formula & symmetry & system & method & remark & result & measured \\
\hline
Br$_3$Mn & R$\bar{3}$ & spins ferromagnetic & DFT (LDA) & - & volume 24.5 A^3/atom & - \\
SiO2 & P21/c & -2.25% biaxial strain in the (100) plane & PET-OMAD-S (machine-learned potential) & doubtful & total energy per atom referenced to zero strain 1.734 meV/atom; average in-plane stress (σ$_{xx}$ + σ$_{yy}$)/2 (tensile > 0) -0.815 GPa & - \\
BaCuSn$_2$ & Cmcm & - & DFT-HSE06 & - & ΔH$_f$ -0.49 eV per atom & - \\
Al$_4$CO$_4$ & Cmc2$_1$ & +0.5% uniaxial strain along [001] & DFT-r2SCAN & - & cell parameter a 5.729 Å; b-axis lattice constant 8.517 Å; c lattice constant 9.136 Å; density 2.741 g cm⁻³; ⟨d$_{NN}$⟩ 1.799 Å; shortest center-to-vertex distance in the C coordination polyhedron 1.898 Å & Al4CO4 (Cmc21): a = 5.76, b = 8.537, c = 9.121 Å (diffraction, on the paper's own axes) \\
C$_6$HgN$_6$Ni & Fm$\bar{3}$m & - & SG4 & - & elastic stiffness coefficient c$_{44}$ 4.12 GPa; Voigt-Reuss-Hill Poisson ratio ν$_{VRH}$ 0.440; speed of sound (longitudinal, polycrystalline) 5.000 km s⁻¹; isotropic aggregate V$_S$ 1.639 km s⁻¹; Debye temperature from elastic wave velocities 197.6 K & - \\
WRu & Pm-3m & on the lattice of TiRu & PBEsol+DMFT & - & largest local d moment surviving at long times in the paramagnet 0.344 Bohr magnetons; highest instantaneous on-site magnetic moment of the d electrons 1.554 Bohr magnetons; mass enhancement m*/m 1.258 & - \\
BaCrCuF$_6$ & C2 & - & DFT-r2SCAN & - & maximum local spin moment 2.882 Bohr magnetons; median energy of optical excitations 8.830 eV & - \\
Hg$_6$S$_3$Se$_2$Te & - & isolated sheet & DFT-PBEsol & doubtful & VBM depth below vacuum 5.17 eV & - \\